DFT results

| compound | symmetry | theory | ΔHf [eV/atom] | expt. |
|---|---|---|---|---|
| AsBi2Ca5 | Pnma, #62 | r²SCAN+rVV10 | -1.17 | - |
| Heusler Cu2NiSn | - | MS2 | 0.03 | Cu2NiSn (alloy, Fm-3m): formation enthalpy -56.39 kJ/mol, or -0.1461 eV/atom (298 K, tin solution drop calorimetry) |
| N2SY4 | C2/m, #12 | r2SCAN meta-GGA | -1.65 | - |
| NSc3Si | Cmcm, #63 | r2SCAN meta-GGA | -1.24 | - |
| Ca2NbO4 | Pbam, #55 | r2SCAN meta-GGA | -3.09 | - |
| FrS2U | P63/mmc, #194 | r²SCAN+rVV10 | -1.72 | - |
| CsEu2F7 | C2/m, #12 | r2SCAN meta-GGA | -3.78 | - |
| PuSnBr5 | P-1 | r²SCAN+rVV10 | -1.42 | - |